Calculated properties

In the lab, Na2Se (Fm-3m) at ambient pressure shows a = 6.809 Å (diffraction) and a density of 2.62 g/cm³ (298 K). DFT-PBEsol predicts that antifluorite sodium selenide (P = 2 GPa) has a unit-cell edge length a of 6.613 Å, a density of 2.870 g/cm³, an average nearest-neighbor distance of 2.863 Å, a shortest Se–X distance (X in the first shell) of 2.863 Å, a maximum first-shell bond length around selenium of 2.863 Å and a change in cell volume of -6.472 %.

DFT-PBE predicts that D022 VAl3 in I4/mmm has an electronic DOS in a window of about ±0.4 eV centered on the Fermi energy of 0.294 states/eV per atom.